With PBE, we obtain for ordered Ge0.5Si0.5O2 [No. 82] a calculated band gap of 4.61 eV. With PBEsol, we obtain for ordered Cd0.5Hg0.5Te [No. 156] (uniaxial [11-20] strain of -3%, laterally clamped) a calculated band gap of 0.00 eV. With GLLB-SC, we obtain for HfS4Sn [No. 156] (lattice fixed to that of SnPtS4) a calculated band gap of 1.34 eV. Calculations on Pb [Im-3m] with PBEsol yield a calculated band gap of 0.00 eV. In experiments on Pb (phase not stated), the band gap is 0 eV (a metal, no gap). Calculations on CaFe2O4-type CaCo2O4 (uniaxial [100] strain of +1%, laterally clamped) with HSE06 yield a calculated band gap of 3.48 eV. With PBE, we obtain for LiAgP2S6 [C2] (-1% biaxial strain in the (010) plane) a calculated band gap of 1.16 eV. With HSE03, we obtain for rhombohedral perovskite HgO3Ti [No. 167] a calculated band gap of 2.58 eV. With HSE06, we obtain for HfZrTi2O8 [P422] (-4.5% uniaxial strain along [110], other dimensions held) a calculated band gap of 4.64 eV. With LDA, we obtain for LaSn3 [No. 221] (lattice fixed to that of LaPb3) a calculated band gap of 0.00 eV. As measured, unstrained LaSn3 (Pm-3m) has a band gap of 0 eV (a metal, no gap). With HSE06@PBE, we obtain for In2AlGaO6 [R3] (-3% biaxial strain in the (0001) plane) a calculated band gap of 3.76 eV. With GW (G₀W₀@PBE), we obtain for AlGaO3 [Cm] a calculated band gap of 5.82 eV. When AlGaO3 (alloy, R-3c) is measured, the band gap is 6.45 eV (film, XPS energy-loss onset). Calculations on Zr2NC [R-3m] with PW91 yield a calculated band gap of 0.00 eV. With LDA, we obtain for GeSi5C6 [P3m1] (-3% uniaxial strain along [11-20]) a calculated band gap of 1.23 eV. Calculations on TiTa4Ru5 [P4/mmm] with PBEsol yield a calculated band gap of 0.00 eV. With HSE06@PBE, we obtain for SeTeW [No. 186] ((0001) biaxial strain, ε = -1.5%) a calculated band gap of 1.09 eV. Calculations on ordered In0.5Al0.5GaO3 [No. 146] (uniaxial strain ∥ [1-100]: +3%) with PBE0@PBE yield a calculated band gap of 4.50 eV.